Simulation summary

## GaAlN2 (Pmn21)
GGA-PBEsol results
B_0: 196 GPa

## ordered Mg0.25Cd0.25Zn0.5Te (Pm)
PET-MAD-S 1.6+D3(BJ) (machine-learned potential) results
B_0: 43 GPa

## AuCu2Bi3 (P-3m1)
PET-OMat-S (machine-learned potential) results
B_0: 67 GPa

## AgMo3 (Pm-3m)
GGA-PBE results
B_0: 221 GPa

## TaReS4 (P-6m2)
optB88-vdW results
B_0: 59 GPa

## Gd2MnFeSi2 (P-4m2)
SevenNet-l3i5 (machine-learned potential) results
B_0: 98 GPa

## magnesium tin nitride (P3m1)
revPBE results
B_0: 104 GPa

## mercury sulfide (P63mc), relaxed from P63mc polymorph 1
r²SCAN results
B_0: 58 GPa
experimental value: HgS (P3221): bulk modulus = 19.4 GPa (powder, high-pressure X-ray diffraction to 20 GPa)

## CdHgCa2S4 (P3m1)
MACE-MPA-0 (machine-learned potential) results
B_0: 40 GPa

## Ti5NbN6 (P-3m1)
MACE-MPA-0 (machine-learned potential) results
B_0: 257 GPa

## Ge2CO2 (I-4m2)
MACE-MPA-0+D3(BJ) (machine-learned potential) results
B_0: 99 GPa

## Sn2Si3Ge5 (R3m)
GFN1-xTB (tight binding) results
B_0: 68 GPa